Task: estimate the PBE0@PBE result for the (110) surface of ZnTe (F-43m) (13.1 Å film).
Answer: ionization energy 6.09 eV
As measured, the (110) surface of ZnTe (F-43m) has an ionisation energy of 5.76 eV ((110) face).

Task: estimate the PBE+D3(BJ) result for a neutral Se-site vacancy (site 3 of 3) in a sheet of ordered As2S1.5Se1.5 (30 atoms per supercell) (remark: doubtful).
Answer: ionization energy 5.22 eV

Task: estimate the PBEsol result for a (11-20)-oriented trigonal Ga2AlAs3 surface (No. 156) (4.0 Å thin film).
Answer: ionization energy 5.39 eV

Q: What does r2SCAN+D3(BJ)-ATM give for an isolated sheet of MoSeTe (remark: doubtful)?
A: The ionization energy is 5.14 eV.

Q: What does PBEsol give for the (11-20) surface of Cd2PI (P3m1) (10.9 Å film)?
A: The ionization energy is 5.00 eV.

Q: What does r2SCAN+D4 give for a (110)-oriented chalcopyrite AgGaS2 surface (18.0 Å thin film)?
A: The ionization energy is 6.17 eV.

Q: What does HSE06@PBE give for an isolated sheet of monoclinic Hf2ZrSe6 (No. 12) (1-layer-thick film)?
A: The ionization energy is 5.91 eV.

Task: estimate the rev-vdW-DF2 result for a (110)-oriented tetragonal GeS2 surface (No. 122) (5.9 Å thin film).
Answer: ionization energy 6.32 eV